compound & symmetry & case & experimental value & theory & result \\
\hline
InGaSe$_2$Te & Cm & - & - & r²SCAN+D3(BJ) & a-axis lattice constant 6.974 angstrom; cell length b 4.029 angstrom; lattice constant c 19.97 angstrom; mass density 5.602 g/cm^3; average nearest-neighbor distance 2.557 angstrom; conventional unit-cell parameter β 96.67 degrees \\
SnGe$_2$Sb$_2$Te$_6$ & R3m & at p = 4 GPa & - & r²SCAN+rVV10 & a-axis lattice constant 4.166 angstrom; lattice constant c 61.25 angstrom; mass density 6.888 g/cm^3; average nearest-neighbor distance 2.901 angstrom; shortest Ge nearest-neighbour distance 2.774 angstrom; longest center-to-vertex distance in the Ge coordination polyhedron 2.774 angstrom \\
BaPtSn$_3$ intermetallic & I4mm & - & a = 4.85 Å (single crystal, single-crystal X-ray diffraction) & r²SCAN & a-axis lattice constant 4.929 angstrom; lattice constant c 11.16 angstrom; mass density 8.429 g/cm^3; average nearest-neighbor distance 2.862 angstrom; ⟨d$_{NN}$⟩ for Sn 2.683 angstrom \\
ordered Ti$_{0.25}$Zr$_{0.75}$S$_{0.25}$Se$_{1.75}$ & P3m1 & - & - & HSE06+D3 & a-axis lattice constant 3.707 angstrom; lattice constant c 24.91 angstrom; mass density 5.078 g/cm^3; average nearest-neighbor distance 2.628 angstrom; shortest Se nearest-neighbour distance 2.579 angstrom; longest center-to-vertex distance in the Se coordination polyhedron 2.683 angstrom \\
GaBP$_2$ & P3m1 & ε_[1$\bar{1}$00] = -1%, uniaxial & - & r²SCAN & a-axis lattice constant 3.482 angstrom; lattice constant c 5.925 angstrom; mass density 3.779 g/cm^3; average nearest-neighbor distance 2.075 angstrom; shortest B nearest-neighbour distance 1.979 angstrom; longest center-to-vertex distance in the B coordination polyhedron 2.116 angstrom \\
ordered In$_{0.75}$Al$_{0.25}$Sb$_{0.5}$As$_{0.5}$ & C2 & at p = 2 GPa & - & HSE & a-axis lattice constant 13.67 angstrom; cell length b 6.160 angstrom; lattice constant c 6.153 angstrom; mass density 5.468 g/cm^3; average nearest-neighbor distance 2.566 angstrom; shortest As nearest-neighbour distance 2.454 angstrom \\
FePt4 & I4/m & - & - & r²SCAN & a-axis lattice constant 6.155 angstrom; lattice constant c 3.919 angstrom; mass density 18.71 g/cm^3; average nearest-neighbor distance 2.724 angstrom \\
AgLaO2 & R-3m & - & - & r²SCAN & a-axis lattice constant 3.820 angstrom; lattice constant c 18.46 angstrom; mass density 5.953 g/cm^3; average nearest-neighbor distance 2.138 angstrom \\